DFT results

Task: estimate the PET-OMat-S (machine-learned potential) result for 24R-SiC (+4.5% shear strain between [1-100] and [0001]).
Answer: E_strain 10.49 meV/atom and σ_shear 7.075 GPa

Q: What does DFT (PBEsol) give for Ti3MoSi2C6 (C2, #5) (+2% biaxial strain in the (001) plane)?
A: The density of states within about 0.4 eV of the Fermi energy is 0.464 states/eV per atom, the E_strain is 5.753 meV/atom and the average in-plane stress (tensile positive) is 3.740 GPa.

Task: estimate the DFT (PBE) result for NdLa (R-3m, #166) (-1.5% biaxial strain in the (0001) plane).
Answer: perpendicular strain ε_⊥ along the (0001) normal 0.566 %

Task: estimate the DFT (PBEsol) result for InGa2Al2Sb5 (R3m, #160).
Answer: enthalpy of formation -0.1 eV atom⁻¹

Q: What does r²SCAN+rVV10 give for HfPtSe2Te2 (P2/m) (at 2 GPa)?
A: The density of states within about 0.2 eV of the Fermi energy is 0.202 states/eV per atom.

Task: estimate the SCAN result for a two-dimensional (2D) nanosheet of W2MoSe6.
Answer: electron affinity χ 3.6 eV

Q: What does rev-vdW-DF2 give for TiSeTe (P-6m2, #187) (+3% biaxial strain in the (0001) plane, other dimensions held)?
A: The average nearest-neighbor distance is 2.714 Å, the minimum first-shell coordination distance d_min of Ti is 2.642 Å and the longest Ti bond length in the first coordination shell is 2.786 Å.

Q: What does DFT (PBEsol) give for TiTa2NbO8 (Cmmm, #65)?
A: The enthalpy of formation is -2.8 eV atom⁻¹.

Q: What does DFT (r2SCAN) give for C15 CaPd2 (remark: without LO-TO splitting)?
A: The highest phonon wavenumber at q = 0 (without LO–TO splitting) is 250 cm-1.

Task: estimate the DFT (PBE) result for BaAlSiH (P3m1, #156) (+1% biaxial strain in the (0001) plane).
Answer: unit-cell edge length a 4.372 Å, c-axis lattice parameter 5.175 Å, ρ 3.749 g/cm³, average nearest-neighbor distance 2.162 Å, minimum first-shell coordination distance d_min of Si 2.556 Å and longest Si bond length in the first coordination shell 2.556 Å
Experiment gives unstrained BaAlSiH (P3m1) a = 4.309 Å (powder).

Task: estimate the hybrid DFT (HSE06) result for half-Heusler LaPtBi.
Answer: calculated band gap E_g 0.0 eV

Task: estimate the revPBE result for TiTaSi4 (F222, #22) (-2.4% uniaxial strain along [100]).
Answer: calculated band gap E_g 0.0 eV

Q: What does DFT-LDA give for ScB5N6 (P-6m2, #187)?
A: The calculated band gap E_g is 0.0 eV.

Task: estimate the DFT (PBEsol) result for Sn3GeO8 (C2/m, #12).
Answer: directionally averaged hole effective mass (harmonic mean) 1.432 mₑ

Q: What does DFT (r2SCAN) give for HfTaGeO6 (Imm2)?
A: The cell volume per atom is 10 A^3/atom.

Q: What does DFT (PBEsol) give for FeCo2 (P-6m2, #187) (+2.4% biaxial strain in the (0001) plane)?
A: The unit-cell edge length a is 2.501 Å, the ρ is 8.864 g/cm³, the average nearest-neighbor distance is 2.456 Å and the minimum first-shell coordination distance d_min of Co is 2.434 Å.

Task: estimate the LAK result for Y2Sc2AlN5 (Cm, #8).
Answer: calculated band gap E_g 1.1 eV

Task: estimate the r²SCAN+rVV10 result for NbSn2S6 (P-3m1) (at 3 GPa).
Answer: density of states within about 0.2 eV of the Fermi energy 0.249 states/eV per atom

Task: estimate the hybrid DFT (HSE06) result for VCuI2H (P2/m).
Answer: net magnetization 0.0 μ_B/atom

Task: estimate the DFT (PBEsol) result for NaCl (+3% uniaxial strain along [111]).
Answer: ε(0) 6
In the lab, unstrained NaCl (rocksalt, Fm-3m) shows a static permittivity of 5.9 (at 1 kHz).

Task: estimate the DFT (PBE) result for ZnCuRh4O8 (F-43m) (-3.6% biaxial strain in the (111) plane) (remark: doubtful).
Answer: average in-plane stress (tensile positive) -7.831 GPa

Task: estimate the hybrid DFT (HSE06) result for BiSb (R3m) (remark: doubtful: the gap is so narrow that the bands may be crossed or inverted).
Answer: calculated band gap E_g 0.1 eV

Task: estimate the PET-OMat-S (machine-learned potential) result for Co2NiAl6 (P-3m1, #164).
Answer: bulk modulus 112 GPa

Q: What does DFT (r2SCAN) give for rock salt BaS?
A: The cell volume per atom is 33 A^3/atom.
Experiment gives it a volume of 32.58 Å³/atom (diffraction).